A (110)-oriented surface of Al (aluminum) (space group Fm-3m, #225) (15.5 Å slab, relaxed in the 1×1 cell, cut between atomic planes 1.41 Å apart) was studied in r²SCAN, where its work function equals 4.02 eV. As measured, it has a work function of 4.06 eV (fcc, (110) face).

The Co_Ni–V_Ni center in MnP-type nickel monosilicide (space group Pnma, #62) (in the lowest form on its migration path) was studied in r²SCAN (remark: a rival form or path lies close; not checked against measurements), where its relaxation volume equals -5.0 Å³.

A Ta_Si center in c-silicon (charge 0, spin 1/2, about D2d symmetry, nucleus: Si with 4 Si at 2.35 to 2.36 Å, 7.71 Å from the atom with the most spin, mean of 8 alike) was studied in r2SCAN on HSE06 geometries (remark: the isotropic part lacks core polarization), where its isotropic ²⁹Si hyperfine coupling a equals -2.18 MHz and its axial ²⁹Si hyperfine coupling b (A∥ = a + 2b) equals 0.10 MHz.

Si-terminated HfSi(210) (unit cell with b < c < a) with an adsorbed layer of N(CH3)2 (1.07 nm² cell) was studied in optB88-vdW//rev-vdW-DF2 (remark: not checked against measurements; the surface itself rearranges), where its mean formation energy per adsorbate (6.5 per nm², against CH4(g), NH3(g) and H2(g)) equals 1.66 eV.

Zr2Cu (space group I4/mmm) was studied in RPBE + Boltzmann transport with electron-phonon scattering (remark: the same calculation in r2SCAN missed its lab check on Hall coefficients for a constant mean free path; the lattice has imaginary phonons at 295 K in one or more functionals), where its ordinary weak-field Hall coefficient at 295 K (negative if electron-like) (field along a) equals 2.40 ×10⁻¹⁰ m³/C, its ordinary weak-field Hall coefficient at 295 K (negative if electron-like) (field along c) equals -0.578 ×10⁻¹⁰ m³/C, its ordinary weak-field Hall coefficient at 295 K (negative if electron-like) (averaged over directions) equals 1.41 ×10⁻¹⁰ m³/C and its phonon-limited Hall mobility at 295 K (from the means over directions) equals 5.0 cm²/(V s).

theta-TaN (space group P-6m2) was studied in GGA-PBEsol (remark: not checked against measurements), where its ballistic conductance per area (across the (0001) plane) equals 0.0317 ×10¹⁵ S/m², its ballistic conductance per area (across the (10-10) plane) equals 0.0457 ×10¹⁵ S/m², its ballistic conductance per area (across the (11-20) plane) equals 0.0458 ×10¹⁵ S/m², its ballistic conductance per area (across the (10-11) plane) equals 0.0408 ×10¹⁵ S/m² and its ballistic conductance per area (mean over all planes) equals 0.0417 ×10¹⁵ S/m².

One NH3 molecule in a-SiCN:H with 39 at.% H (modeled as Si36N22C28H54) was studied in r2SCAN+rVV10 (remark: not checked against measurements; the glass is a bond-switching model), where its solution energy at the lowest site (from the free gas, negative if bound, median over 5 cells) equals -0.58 eV and its solution energy at the lowest site with zero-point energy (from the free gas, negative if bound, median over 5 cells) equals -0.49 eV.

zinc-doped HfO2, monoclinic P21/c polymorph, 9.38% cation-site substitution, 4.69% of O sites vacant as compensation (stress-free, one quasi-random Hf29Zn3O61 cell) was studied in GGA-PBEsol (remark: not checked against measurements), where its shortest edge of the pseudocubic cell equals 5.113 Å, its middle edge of the pseudocubic cell equals 5.129 Å and its longest edge of the pseudocubic cell equals 5.274 Å.

Within one-shot HSE06 on r2SCAN+rVV10 orbitals and geometries, a t-ZrO2 (100) slab in vacuum (P42/nmc, 8 cation layers) (indexed on a 3.6 × 3.6 × 5.2 Å cell, 2×1 cell, bare) (remark: not checked against measurements) is found to have an energy of the crystal that it was cut from relative to the bulk monoclinic (P21/c) phase of 96.6 meV per cation.

Within r2SCAN+rVV10, a 4-atom Ir cluster on TiN(111), with a full layer of O in the places of the next N, and H on one O in three (remark: an idealized termination; this method missed its lab check; reactions weren't searched for, so a lower one may exist) is found to have an energy of a form that breaks surface bonds, relative to the lowest intact form of -1.34 eV.

Within r2SCAN+rVV10//rev-vdW-DF2, the decomposition of surface-bound CH2CCH2 to surface-bound CH2CCH and hydrogen adatom on Mo(111) (remark: the same calculation in rev-vdW-DF2 missed its lab check) is found to have an activation barrier from the adsorbed reactant of 0.22 eV and an energy of the transition state relative to the gas-phase reactant of -2.69 eV.

Within ωB97M-V/C-PCM//B3LYP-D4, the rupture of the B–O linkage in [B(OH)F2-OSiH3]⁻, a molecular cluster model of borosilicate glass, on reaction with OH⁻ under aqueous conditions (3 further explicit waters, etchant at 1 mol/L, dissociative path) (remark: this method missed its lab check; continuum solvation is poor at so high a charge) is found to have a Gibbs energy of the reactant complex relative to the separated reactants (25 °C) of 32.3 kJ/mol, a Gibbs energy of the first transition state relative to the separated reactants (B-O breaks, 25 °C) of 90.9 kJ/mol, a Gibbs energy of the intermediate relative to the separated reactants (with the bond broken and nothing in its place, 25 °C) of 68.9 kJ/mol, a Gibbs energy of the second transition state relative to the separated reactants (B-O forms and H transfer, 25 °C) of 94.7 kJ/mol and a Gibbs energy of the product complex relative to the separated reactants (25 °C) of 9.8 kJ/mol.

Within HSE06+rVV10 on r2SCAN+rVV10 geometries, one Bi atom on free-standing pristine graphene (remark: not checked against measurements) is found to have a barrier to pass through the sheet from where it lands of 14.26 eV.

the insertion reaction MoOCl3 + SiCl2 → MoO(SiCl3)Cl2 in the gas phase was studied in ωB97X-D3(BJ), where its Hirshfeld charge on the Mo in the product equals 0.63 e and its Hirshfeld charge on the Si in the product equals 0.20 e.

the gas-phase reaction BH2(NMe2) → BH + HNMe2 was studied in transition-state theory on CCSD(T)//PBE0-D3(BJ) (remark: not checked against measurements; the saddle lies below the separated products), where its log10 of the high-pressure rate constant in s⁻¹ (200 °C) equals -36.4, its log10 of the high-pressure rate constant in s⁻¹ (300 °C) equals -26.9 and its log10 of the high-pressure rate constant in s⁻¹ (400 °C) equals -20.2.

Within HSE06 (partly with r2SCAN force constants) + T-matrix and Boltzmann transport, a H_O center in corundum (aluminum oxide) (charge +1, no free-carrier scattering, averaged over directions) (remark: the same calculation in r2SCAN missed its lab check on dopants that give free carriers; the defect's scattering is probably a little low) is found to have a lattice thermal conductivity at 300 K (1e17 defects/cm³) of 37.3 W/(m K), a lattice thermal conductivity at 300 K (1e18 defects/cm³) of 37.3 W/(m K), a lattice thermal conductivity at 300 K (1e19 defects/cm³) of 37.0 W/(m K), a lattice thermal conductivity at 300 K (1e20 defects/cm³) of 34.2 W/(m K) and a lattice thermal conductivity at 300 K (1e21 defects/cm³) of 23.2 W/(m K).